DFT results

When InMnNi2 (Fm-3m) is measured, the saturation moment per atom is 1.1 μB.
Task: estimate the DFT-PBE result for cubic InMnNi2 (space group Fm-3m).
Answer: net magnetic moment μ 1.1 μB/atom

Task: estimate the DFT (LDA) result for trigonal GaIn3Se2Te2 (space group P3m1) (biaxial ε∥ = +2.4%, (0001) plane).
Answer: volume per atom 31 Å^3/atom

Task: estimate the PBE+D3(BJ) result for trigonal Bi2S3Sb (space group P3m1).
Answer: volume per atom 26 Å^3/atom

Task: estimate the vdW-DF result for rhombohedral LiNbCl6 (lithium hexachloroniobate) (space group R-3) (-1.6% axial strain in the [0001] direction).
Answer: E_strain 0.672 meV per atom and applied uniaxial stress (σ > 0 for tension) -0.555 GPa

Task: estimate the WC result for orthorhombic Ge2HfZr (space group Pmmn).
Answer: volume per atom 19 Å^3/atom

Q: What does DFT-PBEsol give for rhombohedral Au2IN3 (space group R-3m)?
A: The calculated density is 9.468 g/cm³, the mean nearest-neighbor separation is 2.129 Å, the lattice parameter a is 6.475 Å, the length of lattice vector c is 16.32 Å and the N-site bond length averaged over the 3 nearest neighbours is 2.110 Å.

Task: estimate the DFT (LDA) result for tetragonal Ge2N4Si (space group I-42d) (biaxial ε∥ = -2%, (001) plane).
Answer: electron effective mass m* 0.33 m₀

Task: estimate the MACE-MPA-0 (machine-learned potential) result for Cs2LiInCl6 (space group P4/mmm) (remark: doubtful: it relaxed to a cell whose proportions differ from the given one's by over 8%).
Answer: Voigt–Reuss–Hill shear modulus 7.17 GPa, modulus of elasticity (Hill average) 18.57 GPa, elastic stiffness c11 43.44 GPa, elastic stiffness c12 9.48 GPa, elastic stiffness c13 9.49 GPa and elastic stiffness c33 13.68 GPa

Q: What does DFT-PBE give for PbAl2HfO6 (space group P4/mmm)?
A: The bulk modulus B is 192 GPa.

Task: estimate the WC result for layered lithium nickel dioxide (biaxial ε∥ = +1.2%, (0001) plane).
Answer: density of states N(E) averaged over approximately EF ± 0.2 eV 0.589 states/eV per atom, mean Fermi speed 1.599 10⁵ m/s, spin polarization around the Fermi energy 99.97 % and largest single-site spin moment (m_max) 0.770 Bohr magnetons

Q: What does DFT-PBE give for monoclinic Al5As7Ga2 (space group C2) (ordered C2 structure with 48% unlike-atom pairs) (remark: doubtful: it includes the strain energy of another functional's geometry)?
A: The formation energy from the elements is -0.5 eV atom⁻¹.

Q: What does PET-MAD-S 1.6 (machine-learned potential) give for orthorhombic CN2NbV2 (space group Immm) (remark: without LO-TO splitting)?
A: The highest-frequency Γ mode without LO–TO splitting is 673 cm-1.

Task: estimate the MACE-MPA-0 (machine-learned potential) result for cubic CuO3W (space group Pm-3m) (remark: without LO-TO splitting).
Answer: highest-frequency Γ mode without LO–TO splitting 537 cm-1

Task: estimate the LAK result for orthorhombic MoNbW2 (space group Pmmm) (biaxial ε∥ = -1.5%, (001) plane).
Answer: density of states N(E) averaged over approximately EF ± 0.2 eV 0.387 states/eV per atom and mean Fermi speed 7.799 10⁵ m/s

Experimentally, Al0.5In0.5P (alloy, F-43m) has a smallest direct gap of 2.61 eV (film, 6e+17 carriers per cm³, p-type cladding layer in laser structure, photoreflectance).
Q: What does HSE06@PBE give for tetragonal AlInP2 (space group P-4m2) (biaxial ε∥ = +2%, (001) plane) (remark: doubtful: the k-mesh, or the interpolation on it, may be too coarse)?
A: The calculated lowest direct bandgap is 2.085 eV.

Task: estimate the DFT-PBE result for monoclinic CO8Si2Sn (space group C2) (biaxial ε∥ = +3%, (010) plane).
Answer: maximum distance from Sn to its first-shell neighbors 1.993 Å and relative change in the (010) interplanar spacing -1.485 %

Q: What does PW91 give for rhombohedral SSeSn2 (space group R-3m)?
A: The formation energy from the elements is -0.5 eV atom⁻¹.

Q: What does DFT-PBE give for orthorhombic CaSi2Zn2 (space group Imm2)?
A: The formation energy from the elements is -0.2 eV atom⁻¹.

Q: What does DFT-r2SCAN give for WMoO6 (space group Cmmm) (at 15 GPa)?
A: The maximum distance from O to its first-shell neighbors is 1.874 Å and the volumetric strain is -7.051 %.

Task: estimate the DFT-PBE result for rhombohedral Li2O6TaV (space group R-3).
Answer: volume per atom 10 Å^3/atom

Q: What does DFT-PBEsol give for rhombohedral Al2Mg3O6 (space group R3m) (biaxial ε∥ = +0.8%, (0001) plane)?
A: The calculated electronic band gap is 3.5 eV.

As measured, MgGeO3 (C2/c) at ambient pressure has a volume of 10.88 Å³/atom (293 K, diffraction).
Task: estimate the PET-OMat-S+D3(BJ) (machine-learned potential) result for tetragonal MgGeO3 (magnesium metagermanate) (space group P4mm) (at 1.5 GPa).
Answer: volume per atom 11 Å^3/atom

Task: estimate the DFT-PBE result for Ba2PbHfO6 (space group P4/mmm).
Answer: softest optical mode frequency at q = 0 (negative if unstable) -65.07 cm-1

Q: What does DFT-PBE give for orthorhombic AlGaTi2 (space group Pmmm) (biaxially strained by +2% in the (001) plane, cell otherwise fixed)?
A: The density of states N(E) averaged over approximately EF ± 0.2 eV is 0.867 states/eV per atom, the E_strain is 9.134 meV per atom and the mean in-plane stress σ∥ (positive = tensile) is 5.018 GPa.

Task: estimate the DFT-PBEsol result for tetragonal Cs2CuF4 (space group I4/mmm) (remark: doubtful: the cells may be in different spin or electronic states, so their differences needn't come from the stated change).
Answer: density of states N(E) averaged over approximately EF ± 0.2 eV 0.154 states/eV per atom

Task: estimate the DFT (LDA) result for tetragonal HfO6Pb2Zr (space group P4/mmm) (remark: doubtful).
Answer: electron effective mass m* 0.26 m₀

Task: estimate the PET-MAD-S 1.6 (machine-learned potential) result for cubic AsGaMg3 (space group Pm-3m).
Answer: volume per atom 25 Å^3/atom

Task: estimate the DFT-r2SCAN result for trigonal Sr3MgNb2O9 (strontium magnesium niobate) (space group P-3m1).
Answer: softest optical mode frequency at q = 0 (negative if unstable) -39.85 cm-1

Experimentally, PdSi (Pnma) has a density of 7.69 g/cm³ and a = 5.65, b = 3.4, c = 6.15 Å (powder, X-ray diffraction, on the paper's own axes).
Q: What does DFT-PBEsol give for MnP-type PdSi (space group Pnma)?
A: The calculated density is 7.678 g/cm³, the mean nearest-neighbor separation is 2.431 Å, the lattice parameter a is 5.546 Å, the lattice parameter b is 3.446 Å, the length of lattice vector c is 6.089 Å and the Pd-site bond length averaged over the 10 nearest neighbours is 2.651 Å.

Q: What does DFT-PBE give for orthorhombic Ge3Ni3TaTi2 (space group Amm2)?
A: The volume per atom is 14 Å^3/atom.

Task: estimate the DFT-PBEsol result for Ag3In2Sn (space group P4/mmm) (remark: without LO-TO splitting).
Answer: highest-frequency Γ mode without LO–TO splitting 126 cm-1

As measured, BiVO4 (pucherite, Pbcn) at ambient pressure has a density of 6.69 g/cm³.
Task: estimate the DFT-PBE result for tetragonal BiVO4 (bismuth vanadium tetraoxide) (space group I-4m2) (at 5 GPa).
Answer: lattice parameter a 3.741 Å, length of lattice vector c 12.10 Å, calculated density 6.350 g/cm³, mean nearest-neighbor separation 1.939 Å and V-site bond length averaged over the 6 nearest neighbours 1.889 Å